Computed values

| Crystal | Symmetry | System | observed | Method | Remark | Result |
|---|---|---|---|---|---|---|
| tetragonal scandium copper cobalt carbide ScCuCo2C | #123 | - | - | DFT (PBEsol) | - | a-axis lattice constant 3.781 Å; c-axis lattice parameter 3.909 Å; crystallographic density D_x 7.084 g/cc; average nearest-neighbor distance ⟨d_NN⟩ 2.060 Å; Cu–neighbour distance averaged over the 2 closest atoms 1.955 Å |
| rhombohedral magnesium cadmium zinc telluride MgCdZn2Te4 | #160 | - | - | MACE-MPA-0 (machine-learned potential) | without LO-TO splitting | highest Γ-point phonon frequency 252 cm-1 |
| tetragonal Hf-Zr-In compound Hf2ZrIn | #123 | - | - | AM05 | - | average volume per atom 21.6 Å3/atom |
| monoclinic cadmium zinc oxide Cd2ZnO3 | #9 | external pressure of 10 GPa | - | DFT (r2SCAN) | without LO-TO splitting | highest Γ-point phonon frequency 506 cm-1 |
| tetragonal Sr-Mg-Pb compound SrMg2Pb2 | #139 | - | - | optB86b-vdW | - | average volume per atom 30.6 Å3/atom |
| trigonal Zn2Hg2S3Te | #156 | - | - | DFT (PBEsol) | without LO-TO splitting | highest Γ-point phonon frequency 316 cm-1 |
| cubic barium iridium zinc oxide Ba2IrZnO6 | #225 | (001) plane strained biaxially by -1% | - | DFT (r2SCAN) | not the ground state | lowest ω_opt(Γ) (< 0 if imaginary) 109.9 cm-1 |
| HfZrPtTeS5 | Cm | - | - | r2SCAN+rVV10 | - | DOS within ~0.4 eV of E_F 0.302 states/eV per atom; energy relative to the composition-weighted average of HfZrPtS6 and HfZrPtTe6 in their Cm forms 16.78 meV/atom |
| cubic Ag-Sn compound AgSn2 | #225 | (111) plane strained biaxially by +1.6% | - | MS-B86bl | doubtful | total energy per atom referenced to zero strain 1.539 meV/atom |
| C16 Zr2Ni | I4/mcm | +2.25% uniaxial strain along [110], other dimensions held | unstrained Zr2Ni (I4/mcm): band gap 0 eV (a metal, no gap) | v2-sregTM | - | calculated bandgap energy 0.00 eV |
| CdAlSbSe | R3m | -2% biaxial strain in the (0001) plane | - | hybrid DFT (HSE06) | - | average volume per atom 28.2 Å3/atom |
| hexagonal lanthanum nickel silicide La2Ni3Si | #187 | - | - | DFT (PBEsol) | - | DOS within ~0.2 eV of E_F 0.679 states/eV per atom; G_H 30.44 GPa; VRH Young's modulus 82.86 GPa; C11 152.8 GPa; C12 99.62 GPa; C13 70.03 GPa |
| SnGe3C2 | P3m1 | at 2.5 GPa | - | DFT (r2SCAN) | - | DOS within ~0.2 eV of E_F 0.123 states/eV per atom |
| Cu4Zr2Se3S3 | Cm | - | - | r2SCAN+D3(BJ) | - | formation enthalpy -0.97 eV atom⁻¹ |
| chalcopyrite AlCuS2 | - | (110) plane strained biaxially by -1.5% | unstrained AlCuS2 (I-42d): volume 18.57 Å³/atom (diffraction) | DFT (r2SCAN) | - | average volume per atom 18.0 Å3/atom |
| orthorhombic Au-Pt compound Au2Pt | #71 | - | - | hybrid DFT (HSE06) | - | DOS within ~0.2 eV of E_F 0.283 states/eV per atom; average v_F 10.78 10⁵ m/s |
| triclinic InAsSSe3 | #1 | - | - | TM | - | calculated E_g^dir 1.663 eV |
| zincblende MgSe | - | (110) plane strained biaxially by -2.25% | unstrained MgSe (zinc blende, F-43m): band gap 4.05 eV (300 K) | WC | - | calculated bandgap energy 2.44 eV |
| AuCu | R-3m | - | AuCu (P4/mmm): formation enthalpy -18 kJ/mol (320 K) | optPBE-vdW | - | formation enthalpy 0.01 eV atom⁻¹ |
| tetragonal Mg4CsP2As | #123 | - | - | DFT (r2SCAN) | - | m_h* (harmonic average over directions) 1.207 mₑ |
| tetragonal TlSb2O4Br | #123 | - | - | MACE-MPA-0 (machine-learned potential) | - | G_H 25.54 GPa; VRH Young's modulus 66.64 GPa; C11 155.0 GPa; C12 103.1 GPa; C13 21.74 GPa; C33 45.90 GPa |
| hexagonal MoTiS2Se2 | #187 | - | - | hybrid DFT (HSE06) | - | calculated bandgap energy 0.00 eV |
| hexagonal TiB2 | - | - | resistivity 9 μΩ cm (298 K), resistivity 6.5 μΩ cm (single crystal, along c, 293 K) | DFT (PBEsol) | doubtful: two programs disagree under PBEsol | basal-plane ρ_e-ph at 300 K 5.955 micro-ohm cm; phonon contribution to the c-axis resistivity at 300 K 7.494 micro-ohm cm |
| tetragonal yttrium copper antimonide YCu6Sb | #123 | - | - | DFT (r2SCAN) | - | formation enthalpy 0.11 eV atom⁻¹ |
| rhombohedral indium gallium phosphide In3GaP4 | #166 | - | - | AM05 | doubtful: it includes the strain energy of another functional's geometry | formation enthalpy 0.00 eV atom⁻¹ |
| orthorhombic Mg-Zr-Ni compound MgZrNi2 | #38 | - | - | revTPSS | - | DOS within ~0.2 eV of E_F 0.707 states/eV per atom |
| tetragonal cesium sodium lithium selenide CsNaLi2Se2 | #99 | - | - | DFT (PBEsol) | - | crystallographic density D_x 3.511 g/cc; average nearest-neighbor distance ⟨d_NN⟩ 2.789 Å; a-axis lattice constant 4.325 Å; c-axis lattice parameter 8.287 Å; avg. NN distance at the Na site (9 neighbors) 3.059 Å |
| trigonal rubidium thallium hafnium fluoride RbTlHfF6 | #149 | constrained to the CsTlHfF6 lattice | - | HSEsol | - | calculated bandgap energy 6.33 eV |
| irarsite (IrAsS) | #198 | - | - | DFT (r2SCAN) | - | calculated E_g^dir 2.368 eV |
| orthorhombic titanium zirconium bismuth antimonide Ti4Zr4Bi3Sb | #38 | - | - | PBEsol+DMFT | - | calculated bandgap energy 0.00 eV |
| monoclinic GaAlSeS | #6 | - | - | SCAN+rVV10 | doubtful: the cell isn't fully relaxed | m_h* (harmonic average over directions) 0.471 mₑ |
| ScCuAl2 | P4/mmm | - | - | RPA@r2SCAN | - | formation enthalpy -0.35 eV atom⁻¹ |